DFT results

crystal & space group & system & theory & result & experimental value \\
\hline
rhombohedral ScRh$_{2}$Al & R$\bar{3}$m & - & DFT (r2SCAN) & density 7.77 g/cm³; energy above competing phases 48 meV/atom; cohesive energy 5.74 eV/atom; states at Fermi level 0.23 per eV per atom & - \\
Cs2ScInBr6 & I4/m & - & r2SCAN+rVV10 & volume 36.9 Å³ per atom & - \\
Ni5Be5P & R3m & - & DFT (r2SCAN) & energy of formation -0.35 eV per atom & - \\
orthorhombic KB$_{2}$H$_{7}$ & P2$_{1}$2$_{1}$2 & - & DFT-PBE & density 0.97 g/cm³; energy above competing phases 43 meV/atom; cohesive energy 3.17 eV/atom & - \\
Fe(SO4)F & C2/c & transition: Néel & r2SCAN+U fit to orders, Monte Carlo & Néel temperature by the fit to orders 114 K & Néel temperature = 100 K (by magnetic susceptibility) \\
tetragonal ZrOs$_{2}$Si$_{2}$ & P4/nmm & - & DFT (r2SCAN) & volume 15.9 Å³ per atom & - \\
monoclinic Lu$_{4}$B$_{2}$O$_{9}$ & P2$_{1}$/c & - & DFT (r2SCAN) & density 8.48 g/cm³; energy above competing phases 26 meV/atom; cohesive energy 7.17 eV/atom & - \\
CsTeSe3 & P21/c & - & hybrid DFT (HSE06) & calculated least direct gap 1.63 eV & - \\